DFT results

Within r2SCAN, C1 N1 Ti2 (R-3m) is found to have a ρ of 5.139 g cm⁻³ and an average nearest-neighbor distance of 2.139 Å.
Within PBEsol, Bi3 Ga1 In3 Sb1 (Pmm2) (+0.5% uniaxial strain parallel to [100]) is found to have a cell volume per atom of 28 Å3/atom.
Within MACE-MPA-0 (machine-learned potential), cubic palladium disulfide (remark: doubtful: the cell is unstable against strain in DFT) is found to have a compression modulus of 67 GPa.
1T-tin(IV) selenide was studied in PBE+D3(BJ), where its formation energy per atom equals -0.4 eV atom⁻¹. As measured, it has a formation enthalpy of -121.34 kJ/mol.
Ge1 O6 Si2 (C2) (+1% uniaxial strain parallel to [010]) was studied in GW (G0W0 from PBE), where its theoretical minimum direct band gap equals 7.990 eV.
Hf2ZrTiSi4 (Pm) was studied in PBEsol, where its lattice parameter along the a axis equals 5.173 Å, its b lattice parameter equals 3.727 Å, its c-axis lattice parameter equals 6.775 Å, its ρ equals 7.734 g cm⁻³, its average nearest-neighbor distance equals 2.547 Å and its β angle of the conventional unit cell equals 90.59 °.
Within LDA, ordered Ge1.5Si1.5N4 (R3) (remark: doubtful) is found to have a m_h* (harmonic average over directions) of 1.446 m_e.
moncheite (platinum ditelluride) was studied in PBE+D3(BJ), where its min. optical phonon freq. at Γ (imag. as negative) equals 103.3 cm⁻¹.
Within PBE, Fe1 La1 Mg4 (P-62m) is found to have a formation energy per atom of 0.1 eV atom⁻¹.
Within PET-OMat-S (machine-learned potential), Hg4 S2 Se1 Te1 (P3m1) is found to have a polycrystalline shear modulus in the Voigt-Reuss-Hill approximation of 13.55 GPa, a VRH Young's modulus of 36.66 GPa, a second-order elastic constant C11 of 59.16 GPa, a second-order elastic constant C12 of 33.17 GPa, a second-order elastic constant C13 of 29.23 GPa and a second-order elastic constant C33 of 72.33 GPa.
Within PBEsol, O7 Sc2 Ti2 (C2/m) (+0.75% uniaxial strain parallel to [100]) is found to have a first-shell Sc bond distance (max.) of 2.168 Å and an average lateral strain of -0.314 %.
Hf3GeO8 (P2/m) (at 3 GPa) was studied in PBEsol, where its cell volume per atom equals 11 Å3/atom.
Within PBE, InAlO3 (Pm-3m) is found to have a cell volume per atom of 10 Å3/atom.
alpha-quartz silicon dioxide (P3121) (under 20 GPa pressure) was studied in Vashishta (force field), where its min. optical phonon freq. at Γ (imag. as negative) equals 160.2 cm⁻¹.
Eu1 N2 Sn1 (P3m1) (biaxial ε_∥ = -3%, (10-10) plane) was studied in PBE, where its cell volume per atom equals 18 Å3/atom.
O8 Ru1 V3 (Cmmm) was studied in PBEsol, where its formation energy per atom equals -2.1 eV atom⁻¹.
Bi1 O2 S1 Sc1 (I4mm) was studied in PW91 (remark: doubtful), where its m_h* (harmonic average over directions) equals 0.628 m_e.
Ag1 Bi1 H4 O4 (P2/m) was studied in PBE+D3(BJ), where its cell volume per atom equals 11 Å3/atom.
Within PBE, Au1 Cu1 Nb2 Sc2 (Cm) (biaxial ε_∥ = +1.5%, (001) plane) (remark: doubtful: the average over energy may be far from the value at the Fermi level itself, and can even change the other way) is found to have a N(E) within ~0.2 eV of E_F of 0.659 states/eV per atom.
Within PBE, Hf1 O6 Pb2 Zr1 (Pmm2) is found to have a cell volume per atom of 15 Å3/atom.
Within HSE06, Ba1 O9 Sr2 Ti3 (P-3m1) is found to have a theoretical minimum direct band gap of 3.570 eV.
Cu4 Ge1 O8 Si1 (P3m1) was studied in SevenNet-l3i5 (machine-learned potential) (remark: without LO-TO splitting), where its ω_max(Γ) equals 808 cm⁻¹.
Within PBEsol, KLiTa2O6 (R3) is found to have a min. optical phonon freq. at Γ (imag. as negative) of 34.53 cm⁻¹, a mean electronic dielectric constant ε_∞ of 5.075, a n_∞ (orientational average) of 2.253 and a double refraction (n_e − n_o) of -0.032.
Within PET-MAD-S 1.6 (machine-learned potential), Mo1 Si4 Ti1 (F222) is found to have a cell volume per atom of 13 Å3/atom.
Within PET-OMat-S (machine-learned potential), Al3 As2 Sb1 (P3m1) is found to have a compression modulus of 59 GPa.
AlCu (Pm-3m) (at 2 GPa) was studied in r2SCAN, where its cell volume per atom equals 13 Å3/atom. When AlCu (C2/m) at ambient pressure is measured, the volume is 14.03 Å³/atom (diffraction).
Within HSE06, cubic perovskite calcium zirconium oxide is found to have a theoretical minimum direct band gap of 5.318 eV.
Within SCAN, C3 Nb1 Ti1 W1 (P3m1) (remark: doubtful: it includes the strain energy of another functional's geometry) is found to have a formation energy per atom of -0.5 eV atom⁻¹.
Cr2 Hf1 Mo4 Nb1 (P4/mmm) (ε = +2% along [001], all other strain components zero) was studied in r2SCAN (remark: doubtful: the average over energy may be far from the value at the Fermi level itself, and can even change the other way), where its N(E) within ~0.2 eV of E_F equals 0.716 states/eV per atom.
As1 Mn2 O8 P1 (Pc) was studied in PBE+U, where its cell volume per atom equals 16 Å3/atom.
baddeleyite-type hafnia (+1% uniaxial strain parallel to [010]) was studied in PET-OMAD-S (machine-learned potential), where its cell volume per atom equals 11 Å3/atom. When unstrained HfO2 (P21/c) is measured, the volume is 11.53 Å³/atom (diffraction).
Within HSE06, ilmenite-type potassium metaantimonate is found to have a theoretical bandgap energy of 4.5 eV.